Simulation summary

Within LDA, TaNb2P3 (P-3m1) is found to have a calculated electronic band gap of 0.0 eV.
Within TPSS, ScBP2 (Amm2) (at 12 GPa) is found to have a calculated electronic band gap of 0.0 eV.
Ag2Cd (I4/mmm) (-0.75% isotropic strain within the (001) plane) was studied in WC, where its calculated electronic band gap equals 0.0 eV.
sodalite-type MgO was studied in HSE06@PBE, where its calculated electronic band gap equals 4.6 eV. Measurements on MgO (Fm-3m) find a band gap of 7.77 eV (reflectance).
Within mBJ, Sn4S7Se (R3m) is found to have a calculated electronic band gap of 1.7 eV.
Within PBE, Ga (Cmce) (+3.6% isotropic strain within the (100) plane) is found to have a calculated electronic band gap of 0.0 eV. In the lab, unstrained Ga (Cmce) shows a band gap of 0 eV (a metal, no gap).
Within HSE06, In3Ga2AlP6 (P3m1) is found to have a calculated electronic band gap of 1.4 eV.
NaTcO4 (I41/a) (at 3 GPa) was studied in HSE06, where its calculated electronic band gap equals 4.0 eV.